DFT results

## MgYAg2Si2 in P-3m1
PET-OMat-S (machine-learned potential) results
E_f: -0.33 eV/atom

## Sc3CdGa2 in P4/mmm
GAM results
E_f: -0.48 eV/atom

## SrBaI2Br2 in Pmn21, no. 31
PBEsol results
electron effective mass: 0.50 m₀

## GaHg2AgTe4 in I-42m, no. 121
r2SCAN results
V/N: 33.0 Å³ per atom

## Pd2Ca3 in Immm, no. 71
HSE06 results
E_f: -0.64 eV/atom

## VMo2C2 in R-3m, no. 166
LDA results
E_f: -0.29 eV/atom

## SiSe2 (silicon diselenide) in Ibam, no. 72, P = 2 GPa
r²SCAN+rVV10 results
V/N: 25.1 Å³ per atom
experimental value: SiSe2 (Ibam) at ambient pressure: volume = 28.28 Å³/atom (diffraction)

## D019 InTi3
r²SCAN+rVV10 results
calculated electronic band gap: 0.00 eV

## HfCuN2 in P3m1, no. 156
LDA results
E_f: -0.93 eV/atom

## Pd3Si in Pm-3m, no. 221, constrained to the Ni3Si lattice
SCAN results
density of states N(E) averaged over approximately EF ± 0.2 eV: 0.238 states/eV per atom
⟨vF⟩: 3.693 10⁵ m/s

## GaIn2NAs2 in Imm2, no. 44
PBEsol results
remark: without LO-TO splitting
top zone-centre optical mode: 494 1/cm

## AlCoMnTa in F-43m, no. 216
WC results
V/N: 12.8 Å³ per atom

## AuSbSn in F-43m, no. 216
N12 results
lowest Γ-point phonon frequency excluding acoustic modes (imaginary reported as negative): 90.33 1/cm

## AgNa4F4Br in Cm, no. 8
HSE06 results
remark: doubtful
hole effective mass (harmonic mean over directions): 2.664 m₀

## PtZr2S4Se2 in P3m1, no. 156
rVV10 results
bulk modulus: 41 GPa

## RbCuS in P63/mmc
LDA results
V/N: 21.7 Å³ per atom